First-principles data

According to MACE-MPA-0 (machine-learned potential), SnB2ZrS3O3 [P1] has a Voigt–Reuss–Hill shear modulus of 19.43 GPa, a Young's modulus (Voigt–Reuss–Hill average) of 48.92 GPa, a νH of 0.259, a longitudinal acoustic velocity (polycrystalline average) of 4.024 km s⁻¹, a transverse elastic wave velocity in the polycrystal of 2.295 km s⁻¹ and a Debye temperature ΘD from the average sound velocity of 295.8 K.
According to HSE12+SOC, cubic Na3TeF [Pm-3m, #221] ((001) in-plane biaxial strain of -1.6%) has an average volume per atom of 20.0 Å^3/atom.
At the r²SCAN level, trigonal Mn3Mg3Se4Te2 [P3m1, #156] (remark: not the ground state) shows a net spin moment of 1.25 μB per atom.
At the HSEsol level, CaAu2Si2 [Fmmm] shows an average volume per atom of 18.4 Å^3/atom. As measured, CaAu2Si2 (I4/mmm) has a volume of 18.70 Å³/atom (diffraction).
At the r²SCAN level, tetragonal AlZr2 [I4/mcm, #140] shows an average volume per atom of 21.0 Å^3/atom.
At the SevenNet-0 (machine-learned potential) level, trigonal BiHgLiF6 [P3, #143] shows an average volume per atom of 12.9 Å^3/atom.
According to DD-PBE0, tetragonal Zn2SrMgO4 [I-42m, #121] has a calculated band-gap energy of 3.50 eV.
At the r²SCAN level, orthorhombic TiBa2OS3 [Immm, #71] shows an enthalpy of formation of -2.40 eV/atom.
At the SevenNet-0 (machine-learned potential) level, WMoRu5Ir [Amm2] shows a min. optical phonon freq. at Γ (imag. as negative) of 53.96 1/cm.
According to PBEsol, Ba2CdWO6 [I4/m] has an elastic modulus C33 of 215.2 GPa, an elastic modulus C44 of 27.77 GPa, a νH of 0.357, a longitudinal acoustic velocity (polycrystalline average) of 4.936 km s⁻¹, a transverse elastic wave velocity in the polycrystal of 2.325 km s⁻¹ and a Debye temperature ΘD from the average sound velocity of 320.0 K.
At the HSE06 level, PdAuAgSn [I-4m2] shows an average volume per atom of 17.8 Å^3/atom.
At the rev-vdW-DF2 level, tetragonal LuOI [P4/nmm, #129] shows a min. optical phonon freq. at Γ (imag. as negative) of 50.94 1/cm.
At the PBEsol level, tetragonal GaCd2AgSe4 [I-42m, #121] (remark: without LO-TO splitting) shows a highest Γ-point phonon frequency of 234 1/cm.
At the HSE06 level, ZrTiZn10 [C2/m] shows a bulk modulus B of 90 GPa.
According to PBEsol, orthorhombic PdKRbBr4 [Pmmm, #47] (P = 6 GPa) has a calculated band-gap energy of 0.82 eV.
At the r2SCAN+D3(BJ) level, trigonal LaBaNaBr6 [P3, #143] (remark: doubtful: it includes the strain energy of another functional's geometry) shows an enthalpy of formation of -2.48 eV/atom.
According to LDA, trigonal AuAg2Pd9 [P-3m1, #164] (remark: doubtful: it includes the strain energy of another functional's geometry) has a ΔE_mix vs. Pm-3m Pd3Ag and Pm-3m Pd3Au of -3.140 meV atom⁻¹.
At the PET-OMAD-S (machine-learned potential) level, trigonal B2Al4AsSb5 [P3m1, #156] (shear strain of +6.75% between the [0001] and [1-100] directions) (remark: without LO-TO splitting) shows a highest Γ-point phonon frequency of 542 1/cm.
At the MACE-MPA-0 (machine-learned potential) level, K2BaSnI6 [R3] (+1.6% uniaxial strain along [11-20]) shows an average volume per atom of 50.7 Å^3/atom.
According to N12, monoclinic Be2Si2P3Sb [C2, #5] has an average electron effective mass of 0.27 mₑ.
According to r²SCAN, rhombohedral Zn2CdMg2Se5 [R3m, #160] (ε_biax = +1.5% in the (0001) plane, all other strains zero) has an energy relative to the unstrained structure of 4.393 meV atom⁻¹ and a ⟨σ∥⟩ (tension positive) of 1.794 GPa.
At the EAM (force field) level, monoclinic NiCoZr2 [P21/m, #11] ((001) in-plane biaxial strain of +1%) (remark: doubtful: it relaxed to a cell whose proportions differ from the given one's by over 8%) shows an energy relative to the unstrained structure of 1.104 meV atom⁻¹ and a ⟨σ∥⟩ (tension positive) of 1.120 GPa.
According to HISS, tetragonal CuAgAsO4 [I-4, #82] (remark: doubtful: it relaxed to a cell whose proportions differ from the given one's by over 8%) has a bulk modulus B of 62 GPa.
At the r2SCAN+rVV10 level, MgFeF6 [R-3] (+0.8% biaxial strain in the (0001) plane) shows an average volume per atom of 11.6 Å^3/atom.